Computed values

1. IrZr₂P (P2₁/m), Ir-193 Moessbauer spectrometry: DFT (r2SCAN) quadrupolar splitting for Ir 1.68 mm/s, zz component of the Ir electric-field-gradient tensor in its principal axis system 10.6 ×10²¹ V/m², asymmetry parameter of the electric field gradient at Ir 0.44
2. IrCo₂Hf₂ (P4/mbm): DFT (r2SCAN) zz component of the Ir electric-field-gradient tensor in its principal axis system 21.0 ×10²¹ V/m², asymmetry parameter of the electric field gradient at Ir 0.00, magnitude of CQ(Ir) 414 MHz, position of the highest-frequency peak in the iridium NQR spectrum 207 MHz
3. IrTlCsF₆ (P312): DFT (r2SCAN) zz component of the Ir electric-field-gradient tensor in its principal axis system 44.8 ×10²¹ V/m², asymmetry parameter of the electric field gradient at Ir 0.00, magnitude of CQ(Ir) 884 MHz, position of the highest-frequency peak in the iridium NQR spectrum 442 MHz, asymmetry parameter of the electric field gradient at F 0.25
4. ZnFe₄Ti₃ (P4/mmm): r2SCAN with spin–orbit coupling orbital contribution to the Zn magnetic moment with spins oriented along the c axis -0.003 Bohr magnetons, Zn orbital moment for magnetization along the a axis -0.002 Bohr magnetons
5. LaCrO₅H (P2₁/c), for T = 300 K: DFT (r2SCAN) anharmonic linewidth/frequency (heat-capacity-weighted, %) 3.6
6. C15 Au₂Na: DFT (r2SCAN) zz component of the Au electric-field-gradient tensor in its principal axis system -30.0 ×10²¹ V/m², asymmetry parameter of the electric field gradient at Au 0.00, magnitude of CQ(Au) 397 MHz, position of the highest-frequency peak in the gold NQR spectrum 198 MHz
7. RuMnHf₂ (P4/mmm): r2SCAN with spin–orbit coupling orbital contribution to the Hf magnetic moment with spins oriented along the c axis -0.034 Bohr magnetons, orbital contribution to the Mn magnetic moment with spins oriented along the c axis -0.027 Bohr magnetons, orbital contribution to the Ru magnetic moment with spins oriented along the c axis 0.005 Bohr magnetons, Hf orbital moment for magnetization along the a axis -0.046 Bohr magnetons, Ru orbital moment for magnetization along the a axis 0.015 Bohr magnetons
8. Pr3RuCl3 (Pnma): r2SCAN+rVV10 resistivity × MFP, worst axis 315 ×10⁻¹⁶ Ω m²
9. CrNdO₄ (I4₁/amd): hybrid DFT (HSE06) (remark: 4f moments left out) maximum magnitude of the atomic-sphere moment μ(Cr) 0.76 Bohr magnetons [lab value: ordered moment 0.66 μB (for Cr, 2 K, powder neutron diffraction)]
10. RhIn₃Rb₃O₈ (R3̄m): r2SCAN shifted to the HSE06 gap calculated absorption onset energy minus bandgap 0.54 eV, E_onset (direct absorption, α = 10/μm) 2.94 eV, absorption coefficient at 589 nm from direct transitions 1.9 per μm, theoretical maximum power conversion efficiency of a 0.5 μm thick solar cell from direct absorption 11.3 %
11. FeRbIO₆ (P312): hybrid DFT (HSE06) calculated band gap 3.1 eV
12. WBaO₄-II, interstitial Ba, under the most favorable growth conditions for the defect: r2SCAN with HSE06 band edges (remark: further charges may be stable) formation energy in the +2 charge state with the Fermi level at the valence band maximum -3.44 eV, formation energy in the +1 charge state with the Fermi level at the valence band maximum 0.42 eV
13. PtRh₄La₂B₄ (Fmmm): DFT (r2SCAN) asymmetry parameter of the electric field gradient at B 0.28
14. FeAl (Imma): r2SCAN with spin–orbit coupling Fe orbital moment for magnetization along the a axis 0.060 Bohr magnetons, orbital moment per Fe atom for M ∥ [0 1 0.46] 0.052 Bohr magnetons
15. Ni₂Eu₂Br (P6̄m2): DFT (r2SCAN) mean Bader atomic volume of europium 21.8 Å^3, mean Bader atomic volume of nickel 19.6 Å^3, mean Bader atomic volume of bromine 35.8 Å^3
16. MoW₃Te₆Se₂ (P3m1): r2SCAN with spin–orbit coupling (remark: The undoped crystal's own electrons and holes change the coefficient by 10 μV/K or more up to 10¹⁹ per cm³ at 300 K, up to 10¹⁹ at 600 K and up to 10²⁰ at 900 K, and the second set's often at heavier doping and lower temperature too. Those values, of which some even have their sign reversed, hang on the gap, and on giving electrons and holes the same relaxation time. r2SCAN usually makes a gap too narrow. HSE06 gives these bands a gap of 0.30 eV) c-axis electrical conductivity per relaxation time σ/τ of the undoped material at 300 K 4.7e-05 ×10¹⁸ per Ω m s
17. Ir₆FeTi₅ (Immm): r2SCAN with spin–orbit coupling Fe orbital magnetic moment (spin quantization axis along b) 0.057 Bohr magnetons
18. amorphous Fe₆₂Mo₇Si₁₀B₂₁ alloy (at.%): DFT (r2SCAN) (remark: a learned potential made the glass; the density missed its lab check) mean coordination by solid-angle shells 11.965, mean bond length by solid-angle shells 2.481 Å
19. 15R-ZnS (R3m), holes: r2SCAN with spin–orbit coupling maximum PF/τ at 300 K with a Seebeck coefficient of at least 100 μV/K in magnitude 9.6 ×10¹⁰ W/(m K² s)
20. Ir₂Mg₂Ge (P4/mbm), Ir-193 Moessbauer spectrometry: DFT (r2SCAN) quadrupolar splitting for Ir -2.08 mm/s, zz component of the Ir electric-field-gradient tensor in its principal axis system -13.5 ×10²¹ V/m², asymmetry parameter of the electric field gradient at Ir 0.04
21. U₂AgLi₆N₆ (P3̄1c): DFT (r2SCAN) mean Bader atomic volume of lithium 3.2 Å^3, mean Bader atomic volume of silver 18.3 Å^3, mean Bader atomic volume of uranium 15.5 Å^3, mean Bader atomic volume of nitrogen 16.5 Å^3
22. PtUGe (Pnma): DFT (r2SCAN) zz component of the Pt electric-field-gradient tensor in its principal axis system 18.2 ×10²¹ V/m², asymmetry parameter of the electric field gradient at Pt 0.41, asymmetry parameter of the electric field gradient at Ge 0.19
23. ReSrF₆ (Fm3̄m): r2SCAN with spin–orbit coupling anisotropy constant K -0.12 MJ/m³, magnetocrystalline anisotropy energy -0.12 meV per magnetic atom
24. Al₅AgS₈ (F4̄3m): DFT (r2SCAN) (remark: signs depend on the cell's orientation) electronic part of the linear electro-optic coefficient r41 -0.45 pm/V
25. Ti₅Hf (P6̄2m): DFT (r2SCAN) number of interstitial electrons per formula unit 0.31
26. Cu₇LaO₁₂ (Im3̄), for T = 600 K: DFT (r2SCAN) phonon frequency below which 50% of the heat is carried for a grain size of 100 nm 98 1/cm, phonon frequency below which 90% of the heat is carried for a grain size of 100 nm 247 1/cm
27. IrLa₅S₄ (I4/mmm): r2SCAN+rVV10 zz component of the Ir electric-field-gradient tensor in its principal axis system 25.4 ×10²¹ V/m², asymmetry parameter of the electric field gradient at Ir 0.00, magnitude of CQ(Ir) 501 MHz, position of the highest-frequency peak in the iridium NQR spectrum 251 MHz
28. C₂₆H₂₂Cl₂IrN₆ (P1̄): r2SCAN+rVV10 distance between the nearest nitrogen and hydrogen atoms 1.02 Å, distance between the nearest carbon and hydrogen atoms 1.08 Å, shortest N–N bond length 1.30 Å, distance between the nearest carbon and nitrogen atoms 1.31 Å, shortest C–C bond length 1.38 Å, distance between the nearest iridium and nitrogen atoms 2.00 Å
29. AuCu₂Sc₃ (P4/mmm), Au-197 Moessbauer spectrometry: DFT (r2SCAN) quadrupolar splitting for Au -1.11 mm/s, zz component of the Au electric-field-gradient tensor in its principal axis system -10.4 ×10²¹ V/m², asymmetry parameter of the electric field gradient at Au 0.00
30. Pd₅IrV₂ (Amm2), Ir-193 Moessbauer spectrometry: DFT (r2SCAN) quadrupolar splitting for Ir 1.25 mm/s, zz component of the Ir electric-field-gradient tensor in its principal axis system 7.96 ×10²¹ V/m², asymmetry parameter of the electric field gradient at Ir 0.30
31. Ga₂Pt₂Ba₃ (Immm): DFT (r2SCAN) zz component of the Pt electric-field-gradient tensor in its principal axis system -29.9 ×10²¹ V/m², asymmetry parameter of the electric field gradient at Pt 0.03
32. tetragonal LaOCl (P4/nmm), on the r2SCAN structure: G₀W₀@r2SCAN, plus r2SCAN's shift by spin-orbit coupling calculated lowest direct bandgap 6.44 eV